Simulation summary

We ran DFT-r2SCAN on orthorhombic indium gallium arsenide (In2GaAs3) (space group Imm2) (remark: without LO-TO splitting) and found that its highest Γ-point phonon frequency is 250 cm-1.

When Rb2PbCl6 (space group Fm-3m) is calculated with DFT-r2SCAN (remark: without LO-TO splitting), the highest Γ-point phonon frequency is 282 cm-1.

We ran rSCAN on rock-salt indium nitride (remark: without LO-TO splitting) and found that its highest Γ-point phonon frequency is 276 cm-1. When InN (F-43m) is measured, the highest zone-centre phonon is 457 cm⁻¹ (film, Raman scattering).

We ran DFT-PBE on CdPbAs2 (space group P-4m2) (remark: without LO-TO splitting) and found that its highest Γ-point phonon frequency is 184 cm-1.

When orthorhombic tantalum chromium carbide (Ta5CrC6) (space group Cmmm) is calculated with MACE-MPA-0 (machine-learned potential) (remark: without LO-TO splitting), the highest Γ-point phonon frequency is 642 cm-1.

We ran PET-OMat-S (machine-learned potential) on L12 In3Y (remark: without LO-TO splitting) and found that its highest Γ-point phonon frequency is 153 cm-1.

When Sn5SSe4 (space group Immm) is calculated with PET-MAD-S 1.6 (machine-learned potential) (remark: without LO-TO splitting), the highest Γ-point phonon frequency is 173 cm-1.

We ran DFT-PBE on MgSnN2 (space group R3m) (+3% uniaxial strain along [0001]) (remark: without LO-TO splitting) and found that its highest Γ-point phonon frequency is 632 cm-1.

When CoNi2Pd2 (space group R3m) is calculated with PET-OMat-S (machine-learned potential) (remark: without LO-TO splitting), the highest Γ-point phonon frequency is 273 cm-1.

We ran DFT (LDA) on InGaPAs (space group R3m) (-2.4% biaxial strain in the (0001) plane) (remark: without LO-TO splitting) and found that its highest Γ-point phonon frequency is 330 cm-1.

We ran DFT-PBE on tetragonal HZO (space group P-4m2) (-0.8% biaxial strain in the (001) plane) (remark: without LO-TO splitting) and found that its highest Γ-point phonon frequency is 657 cm-1.

When tetragonal titanium aluminum nitride (TiAlN2) (space group P4/mmm) is calculated with DFT-PBEsol (remark: without LO-TO splitting), the highest Γ-point phonon frequency is 602 cm-1.

We ran MACE-MPA-0 (machine-learned potential) on HfTiO4 (space group I-4m2) (remark: without LO-TO splitting) and found that its highest Γ-point phonon frequency is 608 cm-1.

When monoclinic InSe (space group C2/m) (+2.25% biaxial strain in the (010) plane) is calculated with PET-OMAD-S+D3(BJ) (machine-learned potential) (remark: without LO-TO splitting), the highest Γ-point phonon frequency is 206 cm-1. Measurements on unstrained InSe (gamma (layered), R3m) find a highest zone-centre phonon of 227 cm⁻¹ (Raman).

When a sheet of HfZrS2Se2 (+2% biaxial strain in its plane) is calculated with DFT-PBE (remark: without LO-TO splitting), the highest Γ-point phonon frequency is 290 cm-1.

When cubic silver copper antimonide (AgCu2Sb) (space group F-43m) (at 6 GPa) is calculated with DFT-PBEsol (remark: without LO-TO splitting), the highest Γ-point phonon frequency is 149 cm-1.

We ran AM05 on CuAlO2 (space group P4mm) (remark: doubtful; without LO-TO splitting) and found that its highest Γ-point phonon frequency is 842 cm-1. As measured, CuAlO2 (delafossite, R-3m) has a highest zone-centre phonon of 767 cm⁻¹ (powder, Raman spectroscopy).

We ran DFT-PBEsol on hexagonal Y-Ag compound YAg2 (space group P6/mmm) (on the lattice of YGa2) (remark: without LO-TO splitting) and found that its highest Γ-point phonon frequency is 307 cm-1.

We ran PET-OMat-S (machine-learned potential) on monoclinic HgPb5STe5 (space group Cm) (remark: without LO-TO splitting) and found that its highest Γ-point phonon frequency is 192 cm-1.

We ran DFT (LDA) on stannite-type InZn2CuSe4 (at 2 GPa) (remark: without LO-TO splitting) and found that its highest Γ-point phonon frequency is 244 cm-1.

We ran DFT-PBEsol on Pt6Ge2Si (space group P-6) (remark: without LO-TO splitting) and found that its highest Γ-point phonon frequency is 363 cm-1.

When Pd2Ni2GeSi3 (space group Pm) is calculated with SevenNet-0 (machine-learned potential) (remark: doubtful: it relaxed to a cell whose proportions differ from the given one's by over 8%; without LO-TO splitting), the highest Γ-point phonon frequency is 352 cm-1.

We ran SevenNet-0 (machine-learned potential) on Sn2HfSiO8 (space group Cmm2) (remark: without LO-TO splitting) and found that its highest Γ-point phonon frequency is 790 cm-1.

We ran DFT-PBE on tetragonal barium scandium sulfide (Ba3Sc2S6) (space group I4/mmm) (remark: without LO-TO splitting) and found that its highest Γ-point phonon frequency is 403 cm-1.